DFT results

## YLuO3 (P-3m1), -0.5% biaxial strain in the (0001) plane
PET-MAD-S 1.6 (machine-learned potential) results
elastic strain energy: 0.616 meV atom⁻¹
average in-plane stress (tensile positive): -1.533 GPa

## NbAs (I4$_{1}$md)
LAK results
remark: doubtful: it includes the strain energy of another functional's geometry
formation energy per atom: -0.67 eV atom⁻¹

## Rb$_{4}$Ni$_{2}$O$_{5}$ (P2$_{1}$/c)
PBE+U results
average volume per atom: 19.6 Å3/atom

## MgZrO$_{3}$ (P4mm)
PBEsol+U results
calculated minimum direct energy gap: 2.526 eV

## Ge3Si3P4As2, sheet, +4% biaxial strain in its plane
GGA-PBEsol results
remark: doubtful
ionization potential (IP): 5.56 eV

## CsTlSnF$_{6}$ (P3m1)
SevenNet-l3i5 (machine-learned potential) results
elastic constant C$_{44}$: 6.67 GPa

## In$_{2}$CS (R3m), ε$_{biax}$ = +1% in the (0001) plane
PET-OMat-S (machine-learned potential) results
average volume per atom: 21.8 Å3/atom

## YHgCr$_{3}$O$_{8}$ (P6$_{3}$mc)
PBE+U results
maximum site-projected spin moment: 2.620 μB

## Al$_{3}$PAs$_{2}$ (Imm2), external pressure of 3 GPa
GFN1-xTB (tight binding) results
wavenumber of the lowest-lying optical phonon at the Brillouin zone centre (negative if imaginary): 59.99 1/cm

## ScInGa$_{2}$Al$_{2}$N$_{6}$ (Cm), ε$_{biax}$ = -0.5% in the (100) plane
MACE-MPA-0 (machine-learned potential) results
average volume per atom: 12.4 Å3/atom

## LiOH (R3m)
PBE0 results
calculated energy band gap: 7.51 eV

## ordered Ge$_{0.25}$Si$_{0.75}$C (Cm)
GGA-PBE results
direction-averaged hole mass m$_{h}$ (harmonic mean): 0.659 mₑ

## GeSc2Te4 (Cccm)
GGA-PBE results
crystal density: 5.447 g/cm3
mean nearest-neighbour (NN) spacing: 2.912 angstrom
lattice parameter a: 8.408 angstrom
lattice constant b: 11.73 angstrom
c lattice constant: 8.323 angstrom

## HfSnS$_{4}$ (P$\bar{3}$m1)
rev-vdW-DF2 results
average volume per atom: 22.5 Å3/atom

## Hg5S3Se2 (R3m)
Stillinger-Weber (force field) results
wavenumber of the lowest-lying optical phonon at the Brillouin zone centre (negative if imaginary): 28.76 1/cm

## Ti$_{7}$V (P$\bar{6}$m2), ε$_{biax}$ = -1% in the (0001) plane
GFN1-xTB (tight binding) results
average volume per atom: 17.2 Å3/atom

## Sn2Sb2Se5 (Cm), -3% uniaxial strain along [100]
r²SCAN results
average volume per atom: 28.3 Å3/atom

## vacancy-ordered double perovskite Cs$_{2}$PbCl$_{6}$ (Fm$\bar{3}$m)
MACE-MPA-0 (machine-learned potential) results
average volume per atom: 36.4 Å3/atom
lab value: volume 31.39 Å³/atom (diffraction)

## TaNb4N5 (R-3m), at 4 GPa
r2SCAN+rVV10 results
average volume per atom: 10.8 Å3/atom

## In2O (Pn-3m)
revPBE+D3(BJ) results
wavenumber of the lowest-lying optical phonon at the Brillouin zone centre (negative if imaginary): -86.83 1/cm

## EuSr2AlBi3 (Cmce, No. 64)
PBE+U results
calculated gap between occupied and unoccupied bands at the sampled k-points (may overestimate the band gap, reported as 0 below 0.1 eV): 0.27 eV

## TiRh$_{3}$ (Pm$\bar{3}$m), using the HfRh$_{3}$ cell parameters
GGA-PBE results
density of states N(E) averaged over approximately E$_{F}$ ± 0.2 eV: 1.036 states/eV per atom
avg. Fermi velocity v$_{F}$: 3.668 10⁵ m/s

## MgGeN$_{2}$ (P3m1)
r²SCAN results
formation energy per atom: -0.50 eV atom⁻¹

## TiTaGe$_{2}$Si$_{2}$ (C2)
optB88-vdW results
remark: doubtful: the cell isn't fully relaxed
average volume per atom: 15.8 Å3/atom